{"compound": "Mg2PCl", "space_group": "P-6m2", "system": "(11-20) surface, 11.2 Å film", "method": "r2SCAN meta-GGA", "surface energy [J/m²]": 0.3}
{"compound": "Ga3Al3As2PSb3", "space_group": "P31m", "system": "(10-10) surface, 12.5 Å film", "method": "HSE06@PBE", "electron affinity [eV]": 3.9}
{"compound": "orthorhombic Ga2AlAs2Sb", "space_group": "Imm2", "system": "neutral Ga vacancy (next to 4 As), 30 atoms/cell", "method": "DFT-LDA", "remark": "doubtful", "net spin moment of the cell [μB]": 0.000, "largest spin moment on one atom [μB]": 0.000}
{"compound": "(110) cubic Li2AuGa surface", "space_group": "F-43m", "system": "film thickness 8.7 Å", "method": "r2SCAN meta-GGA", "density of states within about 0.2 eV of the Fermi level [states/eV per atom]": 0.243}
{"compound": "(11-20) rhombohedral Y2Ni2SiTe surface", "space_group": "R3m", "system": "film thickness 6.4 Å", "method": "DFT (PBE)", "remark": "doubtful: it includes the strain energy of another functional's geometry", "surface energy [J/m²]": 1.2}
{"compound": "trigonal NbSi5C6", "space_group": "P3m1", "method": "DFT (PBEsol)", "density of states within about 0.4 eV of the Fermi level [states/eV per atom]": 0.200}
{"compound": "monoclinic Si5C3Ge2", "space_group": "Cm", "system": "Al-on-Si substitution (site 2 of 5), 1/15 substitution", "method": "DFT (PBEsol)", "lattice constant a [Å]": 5.700, "lattice constant b [Å]": 3.290, "lattice constant c [Å]": 14.84, "mean distance from the doped site to its 3 nearest neighbours [Å]": 2.066, "change in volume per atom [%]": 1.374}
{"compound": "orthorhombic In3Ga2P3As2", "space_group": "Imm2", "system": "neutral In vacancy (site 2 of 3), relative to the pure elements, supercell of 30 atoms", "method": "DFT-LDA", "defect formation energy [eV]": 3.5}
{"compound": "(110) zinc-blende GaP surface", "system": "film thickness 5.8 Å", "method": "HSE06@PBE", "electron affinity [eV]": 4.8, "experiment": "electron affinity = 3.74 eV ((110) face, photoemission ionisation energy less the band gap)"}
{"compound": "orthorhombic RuNiSi2", "space_group": "Pmn2_1", "method": "DFT (PBEsol)", "volume [Å³ per atom]": 13}
{"compound": "rhombohedral ordered Ge1.5Si1.5N4", "space_group": "R-3m", "system": "neutral Ge vacancy (4-fold site), 28 atoms/cell", "method": "DFT (PBE)", "net spin moment of the cell [μB]": 0.000}
{"compound": "(110) orthorhombic TiVGe4 surface", "space_group": "F222", "system": "film thickness 8.6 Å", "method": "rSCAN", "remark": "doubtful: it includes the strain energy of another functional's geometry", "surface energy [J/m²]": 1.5}
{"compound": "(010) monoclinic InGa5As6 surface", "space_group": "Cm", "system": "film thickness 6.2 Å", "method": "DFT (PBE)", "ionization potential [eV]": 5.1}
{"compound": "(11-20) hexagonal KCaCO3F surface", "space_group": "P-6m2", "system": "film thickness 10.3 Å", "method": "HSE06@PBE", "calculated band gap [eV]": 5.7}
{"compound": "trigonal ordered Ga0.25Al0.75N", "space_group": "P3m1", "system": "S-on-N substitution (site 1 of 4), 1/16 substitution", "method": "DFT (PBE)", "calculated widest gap near the Fermi level [eV]": 2.579, "calculated gap between filled and empty levels [eV]": 0.000, "experiment": "Ga0.25Al0.75N (alloy, wurtzite, P63mc): band gap = 5.25 eV (film, 300 K, deep-UV photoluminescence)"}
{"compound": "rhombohedral ScZnInO4", "space_group": "R3m", "method": "SevenNet-0 (machine-learned potential)", "energy of formation [eV per atom]": -2.2}